(010)-oriented ordered Sn0.5Si0.5O2 surface in Cmmm, No. 65, 6.4 Å film by HSE06@PBE → calculated band-gap energy 3.48 eV
NaCl-type thorium nitride by HSE06 hybrid DFT → calculated band-gap energy 0.00 eV
2H-tungsten telluride, 2D slab, 2 layers by HSE06@PBE → calculated band-gap energy 1.37 eV [measured: WTe2 (Pmn21): band gap = 0.07 eV (nanostructure, 1 layer, micro-focus laser ARPES at 30-40 K)]
(11-20)-oriented GaInNSb surface in R3m, No. 160, 7.8 Å film by DFT-LDA (remark: doubtful: the gap is so narrow that the bands may be crossed or inverted) → calculated band-gap energy 0.13 eV
(100)-oriented ordered SnS0.5Se0.5 surface in Pmn21, No. 31, 6.2 Å film by HSE06 hybrid DFT → calculated band-gap energy 1.22 eV
(110)-oriented monoclinic Nb6C5 surface, 13.6 Å film by DFT (PBEsol) → calculated band-gap energy 0.00 eV [measured: bulk Nb6C5 (phase not stated): band gap = 0 eV (a metal, no gap)]
Sc2AlN3 in Immm by DFT-LDA → calculated band-gap energy 0.36 eV
(110)-oriented Ti2ZrHf2N5 surface in I4/mmm, No. 139, 6.6 Å film by PW91 → calculated band-gap energy 0.00 eV